Simulation summary

| compound | space group | system | experiment | theory | result |
|---|---|---|---|---|---|
| TaRuCoAl | P4mm, no. 99 | (001) biaxial strain, ε = +0.75% | - | GGA-PBEsol | lowest Γ-point phonon frequency excluding acoustic modes (imaginary reported as negative) 139.0 cm⁻¹ |
| PbMg2SSe2 | P-3m1, no. 164 | - | - | GGA-PBE | lowest Γ-point phonon frequency excluding acoustic modes (imaginary reported as negative) 62.50 cm⁻¹ |
| Hf2TiS3Se3 | P3m1, no. 156 | - | - | PET-OMAD-S+D3(BJ) (machine-learned potential) | lowest Γ-point phonon frequency excluding acoustic modes (imaginary reported as negative) 27.78 cm⁻¹ |
| hcp Au | - | (11-20) in-plane biaxial strain of +1%, no out-of-plane cell relaxation | - | EAM (force field) | lowest Γ-point phonon frequency excluding acoustic modes (imaginary reported as negative) 53.43 cm⁻¹ |
| Se | P3121, no. 152 | (0001) in-plane biaxial strain of +2%, no out-of-plane cell relaxation | - | PBE+D3(BJ) | lowest Γ-point phonon frequency excluding acoustic modes (imaginary reported as negative) 117.6 cm⁻¹ |
| Sn3CdMgSe5 | Cm, no. 8 | - | - | PET-MAD-S 1.6 (machine-learned potential) | lowest Γ-point phonon frequency excluding acoustic modes (imaginary reported as negative) 26.59 cm⁻¹ |
| trigonal Te | P3121 | +4.5% shear strain between [1-100] and [0001] | - | PBE+D3 | lowest Γ-point phonon frequency excluding acoustic modes (imaginary reported as negative) 76.52 cm⁻¹ |
| TiGeO4 | Cmmm, no. 65 | - | - | SevenNet-0 (machine-learned potential) | lowest Γ-point phonon frequency excluding acoustic modes (imaginary reported as negative) 113.2 cm⁻¹ |
| ordered AlSb0.25P0.75 | P-43m, no. 215 | ε = +2% along [001], all other strain components zero | - | AM05 | lowest Γ-point phonon frequency excluding acoustic modes (imaginary reported as negative) 100.5 cm⁻¹ |
| NbBGe2 | P3m1, no. 156 | constrained to the VBGe2 lattice | - | GGA-PBEsol | lowest Γ-point phonon frequency excluding acoustic modes (imaginary reported as negative) 164.3 cm⁻¹ |
| rutile HfO2 | P42/mnm, no. 136 | ε_[110] = +1%, uniaxial | unstrained HfO2 (phase not stated): electronic permittivity = 4 (refractive index squared), refractive index = 1.95 (infrared) | GGA-PBEsol | lowest Γ-point phonon frequency excluding acoustic modes (imaginary reported as negative) 96.48 cm⁻¹; average ε_∞ 4.717; mean long-wavelength refractive index 2.172 |
| Sc2Al2As3N | I4/mmm, no. 139 | - | - | GGA-PBEsol | lowest Γ-point phonon frequency excluding acoustic modes (imaginary reported as negative) -124.9 cm⁻¹ |
| ordered Ge0.25Si0.75 | R3m, no. 160 | (0001) biaxial strain, ε = +3% | - | PET-MAD-S 1.6 (machine-learned potential) | lowest Γ-point phonon frequency excluding acoustic modes (imaginary reported as negative) 99.45 cm⁻¹ |
| Li4SbTaO6 | C2 | - | - | MACE-MPA-0 (machine-learned potential) | lowest Γ-point phonon frequency excluding acoustic modes (imaginary reported as negative) -113.7 cm⁻¹ |
| BiSbS2 | P3m1 | - | - | PET-OMat-S+D3(BJ) (machine-learned potential) | lowest Γ-point phonon frequency excluding acoustic modes (imaginary reported as negative) 18.02 cm⁻¹ |
| 2H-AlCuO2 | P63/mmc | - | AlCuO2 (R-3m): electronic permittivity = 3.6 (single crystal, along c, refractive index from interference fringes) | GGA-PBE | lowest Γ-point phonon frequency excluding acoustic modes (imaginary reported as negative) 72.00 cm⁻¹; average ε_∞ 5.510; mean long-wavelength refractive index 2.347; refractive index difference n_e − n_o -0.308 |